Simulation summary

Compound & Symmetry & Case & measured & Theory & Cell volume per atom [Å³/atom] \\
\hline
NbZrGe2O8 & P-4m2 & - & - & MACE-MPA-0 (machine-learned potential) & 10.9 \\
cubic rhenium trioxide & Pm$\bar{3}$m & under 15 GPa & ReO3 (Pm-3m) at ambient pressure: volume 13.02 Å³/atom (diffraction) & SCAN & 12.4 \\
sodium niobate & R3m & biaxially strained by +0.8% in the (0001) plane & unstrained NaNbO3 (Pbcm): volume 11.89 Å³/atom (diffraction) & MACE-MPA-0 (machine-learned potential) & 13.2 \\
PbSnO$_{2}$ & P4mm & - & - & LDA & 18.0 \\